Simulation summary

1. Mg3WN3 (space group Cmcm): DFT-r2SCAN formation enthalpy -0.8 eV per atom
2. LiLaGe2 (space group Pnma): r2SCAN + SOC (remark: The undoped crystal's own electrons and holes change the coefficient by 10 μV/K or more up to 10²¹ per cm³ at 300 K, up to 10²¹ at 600 K and up to 10²¹ at 900 K, and the second set's often at heavier doping and lower temperature too. Those values, of which some even have their sign reversed, hang on the overlap, and on giving electrons and holes the same relaxation time. r2SCAN can close a real gap. HSE06 gives these bands no gap) Seebeck tensor component S_cc at room temperature without doping 6 μV K⁻¹, Seebeck tensor component S_cc at 600 K without doping 8 μV K⁻¹, Seebeck tensor component S_cc at 900 K without doping 0 μV K⁻¹
3. AgHg2BSe4 (space group I-4), holes: r2SCAN + SOC (remark: The undoped crystal's own electrons and holes change the coefficient by 10 μV/K or more up to 10¹⁸ per cm³ at 300 K, up to 10¹⁹ at 600 K and up to 10²⁰ at 900 K, and the second set's often at heavier doping and lower temperature too. Those values, of which some even have their sign reversed, hang on the gap, and on giving electrons and holes the same relaxation time. r2SCAN usually makes a gap too narrow. HSE06 gives these bands a gap of 0.59 eV) maximum PF/τ at room temperature 20 ×10¹⁰ W/(m K² s), maximum PF/τ at 600 K 50 ×10¹⁰ W/(m K² s), maximum PF/τ at 900 K 67 ×10¹⁰ W/(m K² s)
4. Cu3(TeO3)2Br2 (space group C2/m): r2SCAN+rVV10 formation energy relative to the convex hull 6 meV per atom, cohesion energy 3.74 eV per atom, crystallographic density D_x 5.19 g/cm^3, formation energy per atom including spin-orbit coupling -0.856 eV per atom
5. Ba2S3 (space group I41md): r2SCAN+rVV10 % change in a per 1% change in cell volume 0.44, Δc/c_0 in percent at a ΔV/V_0 of 1% 0.11
6. A15 Mo3Ge (space group Pm-3n): DFT-r2SCAN electron–phonon coupling constant λ 0.47, share of the total EPC constant due to the three lowest-frequency phonon branches 10 %, critical temperature for superconductivity 1.2 K, anisotropic superconducting transition temperature 1.3 K, Tc (McMillan) 1.4 K, critical temperature T_c estimated with the Allen–Dynes equation 1.4 K; vs observed: electron–phonon coupling constant = 0.46 (A15, by McMillan's formula, disordered sample, residual resistivity about 45 uohm cm, mu*=0.1), superconducting temperature = 1.43 K
7. lanthanum diselenide (space group P21/c): r2SCAN + SOC (remark: The undoped crystal's own electrons and holes change the coefficient by 10 μV/K or more up to 10¹⁸ per cm³ at 600 K and up to 10¹⁹ at 900 K, and the second set's often at heavier doping and lower temperature too. Those values hang on the gap, and on giving electrons and holes the same relaxation time. r2SCAN usually makes a gap too narrow. HSE06 gives these bands a gap of 0.66 eV) undoped Seebeck coefficient along the best-conducting direction at room temperature 521 μV K⁻¹, undoped Seebeck coefficient along the best-conducting direction at 600 K 339 μV K⁻¹, undoped Seebeck coefficient along the best-conducting direction at 900 K 266 μV K⁻¹, zero-doping Seebeck coefficient at room temperature in the second most conductive principal direction 225 μV K⁻¹, zero-doping Seebeck coefficient at 600 K in the second most conductive principal direction 173 μV K⁻¹, zero-doping Seebeck coefficient at 900 K in the second most conductive principal direction 146 μV K⁻¹
8. In2ThBr6 (space group C2/c), holes: r2SCAN + SOC thermoelectric power at 600 K and a carrier density of 1e+18 cm⁻³ 738 μV K⁻¹, thermoelectric power at 600 K and a carrier density of 1e+19 cm⁻³ 539 μV K⁻¹, thermoelectric power at 600 K and a carrier density of 1e+20 cm⁻³ 340 μV K⁻¹, thermoelectric power at 600 K and a carrier density of 1e+21 cm⁻³ 139 μV K⁻¹